Crystal	Space group	System	Method	Remark	Result	experiment
Cu3Au-type MnPt3	-	parallel spins	BEEF-vdW	-	largest local magnetic moment (spin contribution) 3.887 Bohr magnetons	MnPt3 (Pm-3m): ordered moment = 3.6 μB (for Mn)
SrCoNiP2	C2	-	MACE-MPA-0 (machine-learned potential)	-	shear sound speed (polycrystalline) 2.497 km/s; Debye temperature from elastic wave velocities 323.2 K	-
PbGe3C	Imm2	-	DFT (PBEsol)	-	enthalpy of formation 0.4 eV per atom	-
Pd3Ni13	P-6m2	at 10 GPa	r2SCAN meta-GGA	-	net magnetization 0.7 Bohr magnetons per atom	-
MgCrRh4Ga2	P4/mmm	-	r2SCAN meta-GGA	-	volume 14 A^3/atom	-
Nb3Ru5Ni4	Pmmm	-	r2SCAN meta-GGA	-	calculated VBM–CBM gap 0.0 eV	-
CaZnCdSeO6	R3	-	HSE06 hybrid DFT	doubtful: the cells may differ in a second way, such as a distortion that only some of them made, so their differences needn't come from the stated change	E_onset (α = 10 μm⁻¹) 5.044 eV	-
Cs2TcF6	P-3m1	-	r2SCAN meta-GGA	-	volume 19 A^3/atom	volume = 18.66 Å³/atom (200 K, diffraction)
Ba3SrTa2O9	P-3m1	-	DFT (PBEsol)	-	bulk elastic modulus 100 GPa	-
Mo3Al2	P4/mbm	at 10 GPa	DFT (PBEsol)	-	589 nm reflectivity 47.93 %; n(589 nm) 3.864; n(193 nm) 1.484; optical constant k at λ = 193 nm 1.802	-
Zn2SbMn3O8	R-3m	-	rev-vdW-DF2	not the ground state	mean density of states in a window of roughly ±0.4 eV centred on EF 0.269 states/eV per atom; spin polarisation in the vicinity of the Fermi level 80.10 %; largest local magnetic moment (spin contribution) 4.138 Bohr magnetons	-
CuCoSnS4	Imma	-	r²SCAN+rVV10	-	calculated lowest direct bandgap 0.848 eV	-